DFT results

formula, space group, method, result, lab value
CdF2, P42/mnm, r2SCAN0, calculated direct band gap 6.18 eV; ρ_calc 5.53 g/cm³; formation energy with respect to competing phases 43 meV/atom, "CdF2 (Fm-3m): smallest direct gap 8.7 eV, density 6.33 g/cm³ (298 K)"
Al4C2SeS, P3m1, DFT-HSE06, calculated direct band gap 3.95 eV; calculated E_g (with SOC) 3.21 eV, -
Sr2MgH6, No. 147, DFT-HSE06, calculated direct band gap 4.17 eV, -
columbite-type MgNb2O6, -, DFT-HSE06, calculated direct band gap 5.30 eV; ρ_calc 5.00 g/cm³; formation energy with respect to competing phases -43 meV/atom, "optical gap 4.2 eV (single crystal, 15 K, optical absorption edge), density 5.04 g/cm³ (columbite)"
Zn3Al2Te6, No. 146, DFT-HSE06, calculated direct band gap 2.46 eV, -
ordered InSe0.75S0.25, No. 8, DFT-HSE06, calculated direct band gap 1.29 eV, -
AgCu2PS4, No. 31, DFT-HSE06, calculated direct band gap 2.60 eV, -
AgZnInSe3, No. 8, DFT-HSE06, calculated direct band gap 0.92 eV; calculated E_g (with SOC) 0.90 eV, -
Mg2HgZnSe4, No. 121, DFT-HSE06, calculated direct band gap 2.14 eV, -
Cu2InBSe4, No. 82, DFT-HSE06, calculated direct band gap 1.72 eV, -
Tl3AlCl6, No. 36, DFT-HSE06, calculated direct band gap 4.41 eV; calculated E_g (with SOC) 4.14 eV, -
InAsSe, No. 36, DFT-HSE06, calculated direct band gap 1.71 eV, -